Volume, by material and method

C5H4N6O4 (Pca21): calculated: r2SCAN+rVV10 10.58 Å³/atom | expt.: 11.19 Å³/atom (173 K, diffraction)
C4H6N6O3 (C2/c): calculated: r2SCAN+D3(BJ) 9.381 Å³/atom; r2SCAN+D3(BJ)-ATM 9.472 Å³/atom; HSE06+D3 9.663 Å³/atom; rVV10 9.477 Å³/atom; r2SCAN+rVV10 9.198 Å³/atom | expt.: 9.76 Å³/atom (100 K, diffraction)
C12H36AgBiI12N4 (P-1): calculated: r2SCAN+rVV10 14.74 Å³/atom | expt.: 14.88 Å³/atom (100 K, diffraction)
CsLaFeZr6Cl18 (P-31c): calculated: r2SCAN+rVV10 27 Å³/atom | expt.: 27.32 Å³/atom (diffraction)
Sc(NH3)Br3 (P-1): calculated: r2SCAN+rVV10 19.08 Å³/atom | expt.: 19.62 Å³/atom (293 K, diffraction)
C4H6ClN3O4 (P21/c): calculated: r2SCAN+rVV10 9.63 Å³/atom | expt.: 10.40 Å³/atom (298 K, diffraction)
C6H4FeN3O4S (P-1): calculated: r2SCAN+rVV10 11.74 Å³/atom | expt.: 12.53 Å³/atom (200 K, diffraction)
ThCu2P2 (P-3m1): calculated: PBE 18.19 Å³/atom; LDA 17.08 Å³/atom; r2SCAN 18.06 Å³/atom; LAK 18.78 Å³/atom; HSE06 18.23 Å³/atom | expt.: 18.18 Å³/atom (diffraction)
Mn7(HPO4)4(PO4)2 (P-1): calculated: r2SCAN+U 11.05 Å³/atom | expt.: 11.02 Å³/atom (298 K, diffraction)
Ba3Sc(CO3)F7 (Cmcm): calculated: HSE06 15.57 Å³/atom; HSE06+D3 15.07 Å³/atom; r2SCAN 15.37 Å³/atom; r2SCAN+rVV10 15.09 Å³/atom | expt.: 15.43 Å³/atom (diffraction)
sphene (CaTiSiO5) (C2/c): calculated: PBEsol 11.45 Å³/atom; HSE06 11.51 Å³/atom; r2SCAN 11.51 Å³/atom; PBE 11.85 Å³/atom; PBE0 11.5 Å³/atom | expt.: 11.49 Å³/atom (diffraction); 11.43 Å³/atom (diffraction); 11.49 Å³/atom (diffraction); 12.44 Å³/atom (diffraction)
C18H8N4O2 (P21/c): calculated: rVV10 9.68 Å³/atom; r2SCAN+D3(BJ) 9.651 Å³/atom | expt.: 10.16 Å³/atom (296 K, diffraction)